Simulation summary

Task: estimate the optB88-vdW result for InAl3Se4 [Pm-3m, no. 221] (remark: without LO-TO splitting).
Answer: highest Γ-point phonon frequency 169 cm-1

Measurements on InP (F-43m) find a highest zone-centre phonon of 304 cm⁻¹ (at room temperature, by Raman scattering, on a single crystal).
Task: estimate the r2SCAN result for zinc-blende InP [F-43m] (+3.6% shear strain between [110] and [001]) (remark: without LO-TO splitting).
Answer: highest Γ-point phonon frequency 299 cm-1

Task: estimate the PBEsol result for Cu2Al2SSe3 [C2] (remark: without LO-TO splitting).
Answer: highest Γ-point phonon frequency 405 cm-1

Q: What does r2SCAN give for Li2SiS3 [Cc, no. 9] (remark: without LO-TO splitting)?
A: The highest Γ-point phonon frequency is 596 cm-1.